Simulation summary

r2SCAN+D4 predicts that AuBiF4 (I41/amd) has a lowest zone-centre optic mode frequency (negative when imaginary) of -35.85 cm⁻¹, an average ε∞ of 3.604, a n_avg (long-wavelength limit, mean over directions) of 1.899 and a ne − no of 0.004.

PET-OMAD-S (machine-learned potential) predicts that ScAuIn (F-43m) (remark: without LO-TO splitting) has a highest optical phonon frequency at Γ of 192 cm⁻¹.

DFT-r2SCAN gives rhombohedral ordered Si0.4Ge0.6 (R3m) a lowest zone-centre optic mode frequency (negative when imaginary) of 55.98 cm⁻¹, a mean phonon thermal conductivity κph at a temperature of 300 K of 54.83 W m⁻¹ K⁻¹, a κph(300 K) perpendicular to the c axis of 63.75 W m⁻¹ K⁻¹ and an orientation-averaged phonon thermal conductivity at 300 K for isotopically pure material of 65.11 W m⁻¹ K⁻¹.

DFT-HSE06 gives orthorhombic CaIn2O4 (Cmcm) ((100) in-plane biaxial strain of +0.5%) a lattice parameter a of 3.190 Å, a unit-cell edge length b of 10.61 Å, a cell length c of 10.51 Å, a volumetric mass density of 6.231 g/cm3, a mean NN distance of 2.171 Å and a minimum distance from Ca to its nearest neighbors of 2.293 Å.

DFT-PBEsol gives hexagonal Rb4Na2PAs (P-6m2) a cell volume per atom of 34.0 A^3/atom.

DFT-r2SCAN gives hexagonal NiCu5 (P-6m2) a lattice parameter a of 2.507 Å, a cell length c of 12.39 Å, a volumetric mass density of 9.264 g/cm3 and a mean NN distance of 2.502 Å.

GFN1-xTB (tight binding) predicts that Ga5As4P (Imm2) (remark: without LO-TO splitting) has a highest optical phonon frequency at Γ of 312 cm⁻¹.

DFT-PBEsol gives tetragonal In6P2As3Sb (P-4m2) a B0 of 56 GPa.

DFT-HSE06 gives rhombohedral Ti2GaN (R-3m) (under +1.5% shear between [1-100] and [0001]) a density of states N(E) averaged over approximately EF ± 0.2 eV of 0.290 states/eV per atom, a ⟨vF⟩ of 4.327 10⁵ m/s, an elastic strain energy of 0.927 meV/atom and a shear stress of 1.548 GPa.

PET-OMat-S (machine-learned potential) gives tetragonal Cd4SSe2Te (I-42m) a G_VRH of 14.91 GPa, a VRH Young's modulus of 40.20 GPa, an elastic stiffness constant C11 of 55.80 GPa, an elastic stiffness constant C12 of 38.50 GPa, an elastic stiffness constant C13 of 38.41 GPa and an elastic stiffness constant C33 of 55.19 GPa.

DFT-PBEsol gives monoclinic Ta5Ni (P2/m) a calculated bandgap of 0.00 eV.

DFT-HSE06 gives tetragonal HfTaO4 (I41md) (remark: doubtful: the run may have ended in a false, metastable or unconverged electronic or spin state) a density of states N(E) averaged over approximately EF ± 0.4 eV of 0.335 states/eV per atom.

DFT-PBEsol gives orthorhombic InAlPAs (Pmm2) ((001) in-plane biaxial strain of +2%) a cell volume per atom of 24.4 A^3/atom.

DFT-PBEsol gives hexagonal Gd2O3 (P-3m1) (-3.6% biaxial strain in the (10-10) plane) (remark: without LO-TO splitting) a highest optical phonon frequency at Γ of 488 cm⁻¹. When unstrained Gd2O3 (Ia-3) is measured, the highest zone-centre phonon is 569 cm⁻¹ (powder, Raman).

vdW-DF gives monoclinic SrCaAl4O8 (Pm) (remark: doubtful) a directionally averaged hole effective mass (harmonic mean) of 1.099 m₀.

DFT-HSE06 gives NiAs-type IrSn (P63/mmc) (+1.5% biaxial strain in the (11-20) plane) a density of states N(E) averaged over approximately EF ± 0.2 eV of 0.287 states/eV per atom, a ⟨vF⟩ of 10.39 10⁵ m/s, an elastic strain energy of 5.621 meV/atom and an average in-plane normal stress (+ tensile, − compressive) of 3.005 GPa.

HSE06+D3(BJ) predicts that triclinic CuPS4 (P-1) has an E_form of -0.24 eV per atom.

DFT-r2SCAN gives rhombohedral KInCl3 (R3) an average ε∞ of 3.119 and a n_avg (long-wavelength limit, mean over directions) of 1.766.

DFT-r2SCAN predicts that tetragonal Li2GeMoN4 (I-4) (remark: doubtful) has a directionally averaged hole effective mass (harmonic mean) of 1.323 m₀.

SCAN gives WRuPtPd (Pmmm) (remark: doubtful: it includes the strain energy of another functional's geometry) an E_form of -0.08 eV per atom.

DFT-PBEsol gives cubic Gd3ScN (Pm-3m) a volumetric mass density of 7.639 g/cm3, a mean NN distance of 2.636 Å, a lattice parameter a of 4.868 Å and a mean bond length between the N site and its 6 nearest neighbours of 2.434 Å.

rVV10 gives 2H-WSe2 (under +2.4% shear between [11-20] and [1-100]) an elastic strain energy of 2.636 meV/atom and a shear stress of 1.633 GPa.

r2SCAN+D3(BJ)-ATM predicts that tetragonal Rb2LiZrOF5 (I4mm) (remark: without LO-TO splitting) has a highest optical phonon frequency at Γ of 755 cm⁻¹.

DFT-HSE06 gives NaAuSe (F-43m) a cell volume per atom of 22.4 A^3/atom.